When VWNbC$_{3}$ [Cm, #8] is calculated with HSE06 (remark: doubtful: it includes the strain energy of another functional's geometry), the formation energy is -0.16 eV/atom.

When Nb$_{4}$TeSe [Imma, #74] is calculated with LDA, the formation energy is -0.43 eV/atom.

We ran PBEsol on InLaCa$_{2}$N [P4/mmm, #123] and found that its formation energy is -0.81 eV/atom.

When LiPtTi$_{4}$ [P4/mmm, #123] is calculated with r²SCAN+SOC, the formation energy is -0.26 eV/atom.

When InAlO3 [C2/m] is calculated with HSE06+D3(BJ), the formation energy is -2.35 eV/atom.

When Cd4AsPAt2 [I-4] is calculated with rev-vdW-DF2 (remark: doubtful: it includes the strain energy of another functional's geometry), the formation energy is -0.26 eV/atom.

We ran optPBE-vdW on Zn$_{2}$Cd$_{2}$SSe$_{3}$ [R3m, #160] and found that its formation energy is -0.66 eV/atom.

When Hf6Ag5Au [Cmm2] is calculated with N12, the formation energy is -0.15 eV/atom.

When RbKPtC2 [P3m1] is calculated with PET-MAD-S 1.6 (machine-learned potential), the formation energy is -0.20 eV/atom.

When AlGa$_{4}$YN$_{6}$ [P3m1, #156] is calculated with LDA (remark: doubtful: it includes the strain energy of another functional's geometry), the formation energy is -1.03 eV/atom.

When GaRbGe [P6$_{3}$/mmc, #194] is calculated with rSCAN, the formation energy is -0.24 eV/atom.

We ran PBEsol on SrMg2Pt [R3m] and found that its formation energy is -0.47 eV/atom.

We ran HSE06 on Co4AlInGaGe [Pmm2] (remark: doubtful) and found that its formation energy is -0.07 eV/atom.

We ran rev-vdW-DF2 on Pt$_{2}$TaS$_{3}$TeSe$_{2}$ [Cm, #8] (remark: doubtful: it includes the strain energy of another functional's geometry) and found that its formation energy is -0.55 eV/atom.

When InAg$_{4}$ [C2/m, #12] is calculated with PET-MAD-S 1.6 (machine-learned potential) (remark: doubtful), the formation energy is -0.02 eV/atom.

We ran r²SCAN+SOC on InTlS [Cmcm, #63] (remark: doubtful: it includes the strain energy of another functional's geometry) and found that its formation energy is -0.41 eV/atom.

When Y$_{4}$LaSi$_{2}$O$_{12}$ [C2/m, #12] is calculated with WC (remark: doubtful: it includes the strain energy of another functional's geometry), the formation energy is -3.36 eV/atom.

We ran HSE06 on Be$_{4}$Li$_{4}$AsP$_{3}$ [Imm2, #44] and found that its formation energy is -0.60 eV/atom.

We ran r2SCAN on Ru$_{2}$ZrSc [Fm-3m, #225] and found that its formation energy is -0.72 eV/atom.

When InCa$_{2}$CsCl$_{6}$ [R3, #146] is calculated with PBEsol, the formation energy is -2.07 eV/atom.

We ran HSE06 on Sr4Al6O12Te [I-43m] and found that its formation energy is -3.09 eV/atom.

When Sr2SCl2 [P-3m1] is calculated with r²SCAN+D3(BJ), the formation energy is -2.71 eV/atom.

When BaSe$_{2}$O$_{6}$ [R3, #146] is calculated with r²SCAN+D3(BJ), the formation energy is -1.22 eV/atom.

We ran HSE06 on BaTiAs2O8 [P-3] and found that its formation energy is -2.20 eV/atom.

We ran optB88-vdW on BaN6 [Fddd] (remark: doubtful: it includes the strain energy of another functional's geometry) and found that its formation energy is -0.30 eV/atom. When BaN6 (P21/m) is measured, the formation enthalpy is -22.26 kJ/mol (thermochemical measurement).

We ran LDA on Ga$_{3}$Au$_{6}$Nb$_{2}$Ta [Cmmm, #65] (remark: doubtful: it includes the strain energy of another functional's geometry) and found that its formation energy is -0.13 eV/atom.

When Cd$_{5}$Se$_{4}$Te [R3m, #160] is calculated with PET-OMAD-S (machine-learned potential), the formation energy is -0.52 eV/atom.

When Ni$_{3}$Nb [P6$_{3}$/mmc, #194] is calculated with SCAN, the formation energy is -0.28 eV/atom. When Ni3Nb (δ) is measured, the formation enthalpy is -130 kJ/mol.

When TiV2MoN4 [P3m1] is calculated with PBEsol, the formation energy is -1.20 eV/atom.

We ran PET-OMat-S (machine-learned potential) on CdCuAgGeSe$_{4}$ [I-4, #82] and found that its formation energy is -0.32 eV/atom.

We ran LDA on TiP-type HfP [P63/mmc] and found that its formation energy is -1.41 eV/atom.

When Al$_{2}$Ga$_{4}$PSb$_{5}$ [P3m1, #156] is calculated with PBEsol, the formation energy is -0.14 eV/atom.